DFT results

[PBEsol] FeNiB2 (space group Amm2), (110) surface, 6.2 Å film: work function = 5.37 eV
[LDA] graphite (C) (space group P6_3/mmc, #194): volume = 8.6 Å³ per atom [lab value: volume 8.82 Å³/atom (diffraction)]
[rev-vdW-DF2] GeBiSbSe4 (space group R3m, #160), two-dimensional crystal, layer count 1: mean distance to the nearest neighbour = 2.804 Å, height between the outermost atoms = 10.62 Å, lattice constant a = 4.030 Å
[LDA] periclase (MgO), neutral interstitial O, in the magnesium-rich limit, using a cell of 54 atoms (remark: doubtful: it includes the strain energy of another functional's geometry): formation energy = 7.95 eV
[r²SCAN+D3(BJ)-ATM] 6H-ZnS (space group P63mc), (10-10) surface, 4.4 Å film: electron affinity = 4.08 eV [lab value: ZnS (zincblende, F-43m): electron affinity 3.9 eV]
[LDA] GaAl2(001) (space group C2/c, #15), d_slab = 6.9 Å (remark: doubtful): density of states within about 0.2 eV of the Fermi level = 0.317 states/eV per atom
[SevenNet-l3i5 (machine-learned potential)] MnAu2 (space group I4/mmm), (110) surface, 4.7 Å film: surface energy = 0.78 J/m²
[LDA] HfTa2Ge2Si4, (001)-oriented film, ~13 Å thick, indexed on the ordered crystal's axes, outermost Si replaced by Ga: density of states within about 0.2 eV of the Fermi level = 0.448 states/eV per atom
[HSE03] ordered HgSe0.5Te0.5(11-20) (space group R3m, #160), d_slab = 4.6 Å: calculated smallest direct gap = 1.720 eV
[PBE] diamond cubic Si (space group Fd-3m): volume = 20.5 Å³ per atom [lab value: volume 20.02 Å³/atom (298 K, diffraction)]
[PBEsol] W2MoN3 (space group P-6m2, #187), neutral W vacancy, 24-atom supercell at +2% (0001) epitaxial strain: density of states within about 0.4 eV of the Fermi level = 0.461 states/eV per atom
[HSE06] Hf3S4Se2, neutral antisite Se on the S sublattice (site 2 of 4) in a sheet, simulation box of 27 atoms (remark: doubtful): ionization potential = 6.41 eV
[r²SCAN] PbCdSe2(100) (space group Pmn2_1, #31), d_slab = 6.1 Å (remark: doubtful: it includes the strain energy of another functional's geometry): surface energy = 0.59 J/m²
[BLYP] CaB2H8 (space group P4_2/m, #84), Zn substituting for B, with 12.5% zinc: calculated widest gap near the Fermi level = 2.247 eV, calculated gap between filled and empty levels = 0.210 eV
[PBE] Mg3Zn4O7 (space group R3m, #160), neutral Mg vacancy (site 2 of 3), simulation box of 42 atoms: mean outward shift of the defect site's first shell of neighbours = 0.327 Å, largest shift of a host atom = 0.331 Å
[r²SCAN] In2Al2P3Bi (space group Pm, #6), Ge substituting for Bi, 1 out of 4: lattice constant a = 5.951 Å, lattice constant b = 4.075 Å, lattice constant c = 8.287 Å, mean distance from the doped site to its 4 nearest neighbours = 2.507 Å, change in volume per atom = -1.929 %